DFT results

formula	space group	functional	result	lab value
Ca2FeSeCl4	P-1	r²SCAN+U+rVV10	mean atomic volume 26.6 Å^3/atom	-
LaPdBi	F-43m	r2SCAN	calculated bandgap 0.37 eV	band gap = 0.05 eV (polycrystal, thermal activation of resistivity above room temperature)
FeO5Sr4	Pmmm, No. 47	r²SCAN+rVV10	E_f -2.73 eV/atom	-
Co4P3Y	P4/mmm, No. 123	r2SCAN	calculated density 6.80 g/cc; E_hull (compound itself excluded from the hull) 45 meV atom⁻¹; cohesive energy Ec 4.92 eV/atom; DOS at the Fermi level 0.63 per eV per atom	-